First-principles data

Task: estimate the r2SCAN+rVV10 result for trigonal Co-Ni-Cu compound CoNi3Cu2 (P-3m1).
Answer: volume per atom 10.8 Å3/atom

Task: estimate the r2SCAN+D3(BJ) result for CF4 phase II (remark: doubtful: two programs disagree under rVV10).
Answer: volume per atom 12.7 Å3/atom
Measurements on it find a volume of 13.28 Å³/atom (diffraction).

Task: estimate the DFT (PBEsol) result for trigonal niobium chromium aluminum carbide (NbCr3Al2C2) (P3m1) (under biaxial strain of -1% in the (0001) plane).
Answer: volume per atom 11.5 Å3/atom

Task: estimate the DFT (PBEsol) result for rhombohedral Cd5SSeTe3 (R3m) (under biaxial strain of +4.5% in the (0001) plane).
Answer: volume per atom 32.6 Å3/atom

Task: estimate the hybrid DFT (HSE06) result for Zr6PdSe2 (P-62m).
Answer: volume per atom 19.9 Å3/atom

Task: estimate the MS1 result for tetragonal Ca2Sr2Sb2Te (I4/mmm).
Answer: volume per atom 39.7 Å3/atom

Q: What does DFT (PBEsol) give for TaVP2O10 (P4mm) (at 6 GPa)?
A: The volume per atom is 11.0 Å3/atom.

Task: estimate the WC result for trigonal lithium strontium selenide (Li2SrSe2) (P-3m1).
Answer: volume per atom 22.6 Å3/atom

Q: What does PET-OMAD-S (machine-learned potential) give for B1 CdO (+1.5% uniaxial strain parallel to [001])?
A: The volume per atom is 13.0 Å3/atom.
Measurements on unstrained CdO (Fm-3m) find a volume of 12.95 Å³/atom (diffraction).

Q: What does GFN1-xTB (tight binding) give for trigonal Zr5SSe9 (P3m1) (under 3 GPa) (remark: doubtful: it relaxed to a cell whose proportions differ from the given one's by over 8%)?
A: The volume per atom is 22.7 Å3/atom.

Q: What does hybrid DFT (HSE06) give for LaNi3PtGa6 (Amm2)?
A: The volume per atom is 15.6 Å3/atom.

Task: estimate the DFT (r2SCAN) result for orthorhombic francium palladium bismuth antimonide (Fr8Pd4Bi3Sb) (Imm2).
Answer: volume per atom 45.0 Å3/atom